How well do first-principles methods describe LaOs2Si2 (I4/mmm)?

### Lattice constant a
| source | value | notes |
|---|---|---|
| DFT (PBE) | 4.239 Å | calculated |
| r2SCAN meta-GGA | 4.234 Å | calculated |
| DFT (PBEsol) | 4.188 Å | calculated |
| lab | 4.199 Å | - |

### Lattice constant c
| source | value | notes |
|---|---|---|
| DFT (PBEsol) | 9.942 Å | calculated |
| r2SCAN meta-GGA | 9.997 Å | calculated |
| DFT (PBE) | 10.04 Å | calculated |
| lab | 10.061 Å | - |